DFT results

ordered Ga₀.₅Al₀.₅N (space group P3m1) was studied in GGA-PBE, where its energy relative to the Cm phase equals 3.15 meV per atom.
Within Tersoff (force field), Ge₇Si₅ (space group Cm) is found to have a bulk elastic modulus of 84 GPa.
Within GGA-PBEsol, Hf₂O₈SiSn (space group I4̄m2) is found to have a conduction-band effective mass of 0.53 m0.
Within DFT-LDA, CdI2-type ferrous chloride ((0001) biaxial strain, ε = -1%) is found to have a total magnetic moment per atom of 1.33 μB per atom. As measured, unstrained FeCl2 (R-3m) has a saturation moment per atom of 1.467 μB (single crystal, in a saturating field, 4.2 K, saturation magnetisation above the metamagnetic transition).
CaMnO3 (space group Pnma) was studied in PBE+U, where its lattice parameter a equals 5.398 angstrom, its lattice parameter b equals 7.546 angstrom and its c-axis lattice parameter equals 5.318 angstrom. Experimentally, CaMnO3 (Pnma) has a = 5.279, b = 7.444 Å (orthorhombic perovskite, ceramic, 300 K, Pnma setting, powder X-ray diffraction, on the paper's own axes).
Within PET-OMat-S (machine-learned potential), Nb3W3Co6Ni (space group Cm) is found to have an E_form of -0.12 eV atom⁻¹.
Within r²SCAN, rock-salt niobium carbide (space group Fm3̄m) is found to have an elastic constant C44 of 171.8 GPa, a ν (Hill average) of 0.231, an aggregate compressional wave velocity VP of 8.751 km/s, a polycrystalline shear wave velocity of 5.175 km/s and a Debye temperature from elastic constants of 757.3 K. In the lab, it shows a C44 of 150 GPa (rock salt, single crystal), a Poisson's ratio of 0.21 (fcc) and a Debye temperature of 761 K (calorimetric, per gram-atom basis, average or preferred value, low-temperature heat capacity).
orthorhombic hydrogen chloride was studied in HSE06@PBE, where its calculated energy gap equals 7.25 eV.
phosphorus (P) (space group Cmce) (pressure: 2 GPa) was studied in optB86b-vdW, where its density of states N(E) averaged over approximately EF ± 0.2 eV equals 0.041 states/eV per atom.
InB3N2P2 (space group Pmm2) was studied in PET-OMAD-S+D3(BJ) (machine-learned potential), where its cell volume per atom equals 13.3 A^3/atom.
Within r²SCAN, B2 NiAl (space group Pm-3m) (+1.6% biaxial strain in the (110) plane) is found to have a cell volume per atom of 12.0 A^3/atom. As measured, unstrained NiAl (Pm-3m) has a volume of 11.96 Å³/atom (diffraction).
Within PBE+rVV10L, GaGe₂SbTe₅ (space group P3m1) ((0001) biaxial strain, ε = +2%) is found to have a cell volume per atom of 28.8 A^3/atom.